Simulation summary

Q: What does HSE06 hybrid DFT give for the InSn3Bi(010) surface (P21/m) (6.0 Å film) (remark: doubtful: it includes the strain energy of another functional's geometry)?
A: The γ_surf is 0.36 J/m^2.

Task: estimate the HSE06 hybrid DFT result for a neutral silver-site vacancy in NiAgCu5 (I4mm) (35-atom cell, from the pure elements) (remark: doubtful: it includes the strain energy of another functional's geometry).
Answer: ΔEf 0.23 eV

Task: estimate the DFT (PBEsol) result for VPd2 (Immm).
Answer: density of electronic states g(E) within roughly 0.2 eV on either side of the Fermi level 0.814 states/eV per atom and mean Fermi speed 4.071 10⁵ m/s

Q: What does DFT-LDA give for scandium-site titanium in ScInF4 (P-1) (1 in 6) (remark: doubtful: it includes the strain energy of another functional's geometry)?
A: The substitution energy is 2.75 eV.

Q: What does r2SCAN meta-GGA give for oxygen-site selenium (next to 2 Ir) in pyrochlore Y2Ir2O7 (1 in 28)?
A: The density of electronic states g(E) within roughly 0.4 eV on either side of the Fermi level is 0.441 states/eV per atom.

Task: estimate the HSE06 hybrid DFT result for cubic BAs.
Answer: threshold energy for strong absorption (10 per micrometer) 4.142 eV, reflectivity at 589 nm 24.87 %, optical constant n at 589 nm 2.990, extinction coefficient at 589 nm 0.000, optical constant n at 193 nm 5.133 and extinction coefficient at 193 nm 2.265
Experiment gives it a refractive index of 3.04 (at 908 nm, Fabry-Perot interference).

Task: estimate the PBEsol+DMFT result for AuRhO2 (P63/mmc).
Answer: largest persistent d-electron local moment in the paramagnet 0.000 μ_B and highest instantaneous on-site magnetic moment of the d electrons 1.009 μ_B

Task: estimate the r2SCAN+rVV10 result for Ag substituting for Ni (5-fold site) in La2PtNi3As4 (C222) (1 in 9).
Answer: density of electronic states g(E) within roughly 0.4 eV on either side of the Fermi level 0.433 states/eV per atom